GLLB-SC gives AlAsO₄ (C222₁, No. 20) (biaxially strained by -1% in the (001) plane) a calculated band gap of 7.7 eV. PBEsol+DMFT gives CoPd7Si2 (I4/mmm) a calculated band gap of 0.0 eV. AM05 gives KTiCl₃ (P6₃/mmc, No. 194) a calculated band gap of 0.0 eV. hybrid DFT (HSE06) predicts that AlGa (R-3m) (-1.5% biaxial strain in the (0001) plane, other dimensions held) has a calculated band gap of 0.0 eV. PBEsol+DMFT predicts that MgRh₄CoGa₂ (P4/mmm, No. 123) (applied [001]–[110] shear of +2.4%) has a calculated band gap of 0.0 eV. HSE06+D3(BJ) gives SbS2 (C2/m) a calculated band gap of 1.7 eV. TM predicts that ScPb2TaO6 (P4/mbm) (-2% uniaxial strain along [100]) has a calculated band gap of 1.8 eV. DFT-PBEsol gives HgO (I4/mmm) a calculated band gap of 0.0 eV. As measured, HgO (Pnma) has a band gap of 2.2 eV (at an unstated temperature).